Calculated properties

According to r²SCAN, the (010) surface of SnWO4 (Pnna) has an E_vac − E_VBM of 5.27 eV.

At the r²SCAN level, BGe3Hf5 (No. 193) shows an E_form of -0.80 eV/atom.

At the r²SCAN level, spinel Fe2O4Zn (No. 227) shows a V/N of 10.7 Å3/atom. Experimentally, it has a volume of 10.74 Å³/atom (diffraction).

At the HSE06 level, thortveitite-type As2Cd2O7 shows a calculated energy gap of 3.69 eV.